Simulation summary

Mn12Si5 (space group R32) / PBEsol+DMFT / largest local d moment surviving at long times in the paramagnet: 2.938 μ_B / maximum equal-time d-shell moment: 3.263 μ_B
H6 N4 Ni1 O4 (space group C2/m, no. 12), under 2 GPa / revPBE0 / theoretical direct gap Eg,dir: 4.501 eV / optical transition energy (median): 10.91 eV
Ca1 O4 Pu1 (space group R-3m, no. 166) / DFT-r2SCAN / net spin moment: 0.33 μB/atom
Cu1 Ni1 Ru1 (space group Imm2, no. 44), under 7.5 GPa / DFT (LDA) / mean atomic volume: 11.2 Å^3/atom
C6H5FN2S2 (space group P2_1/c, no. 14) / rVV10 (remark: doubtful) / effective mass of electrons: 3.20 m₀
Cu2 Hg1 O4 Si1 (space group Pmn2_1, no. 31) / SOGGA / enthalpy of formation: -1.20 eV atom⁻¹
Ni2 Si2 Zr1 (space group I4/mmm, no. 139), (100) in-plane biaxial strain of +1% / DFT-HSE06 / mean atomic volume: 13.6 Å^3/atom [experimental value: unstrained Ni2 Si2 Zr1 (I4/mmm): volume 13.61 Å³/atom (diffraction)]
SrCaTi4O10 (space group P1), -3% biaxial strain in the (100) plane, other dimensions held / GLLB-SC / theoretical Eg: 5.20 eV